According to DFT (r2SCAN), TiO(SeO4) [Pnma] has a formation energy per atom of -1.73 eV per atom. According to a calculation of effective masses (r²SCAN on HSE06+D3's structure, without spin-orbit coupling), WZ indium phosphide has a direction-averaged hole mass of 0.69 m_0, an electron density-of-states effective mass of 0.10 m_0, an electron effective mass in the lightest direction of 0.09 m_0, an electron effective mass in the heaviest direction of 0.11 m_0, an energy of the next band above the CBM at the same k-point, relative to the CBM of 0.30 eV and a density of states effective mass of holes mdh of 1.08 m_0. Experiment gives InP (P63mc) a hole mass of 0.25 m_e (nanostructure, in the basal plane, magneto-photoluminescence up to 29 T) and an electron mass of 0.078 m_e (nanostructure, along c, magneto-photoluminescence up to 29 T). According to DFT (r2SCAN), KPb(CO3)F [P-6m2] has a computed min. direct gap of 4.16 eV. According to DFT (r2SCAN), WNiSi [P3m1] has a volume of 12.3 A^3/atom.